Simulation summary

beta-tin germanium / GFN1-xTB (tight binding) (remark: without LO-TO splitting) / highest phonon wavenumber at q = 0 (without LO–TO splitting) 75 cm-1; vs expt.: Ge (Fd-3m): highest zone-centre phonon 300 cm⁻¹ (at room temperature, by Raman spectroscopy, on intrinsic Ge)
Ga2NP (P3m1, #156), under biaxial strain of +3% in the (0001) plane, other dimensions fixed / SevenNet-l3i5 (machine-learned potential) / strain energy E_s 17.56 meV per atom / average in-plane stress (tensile positive) 5.658 GPa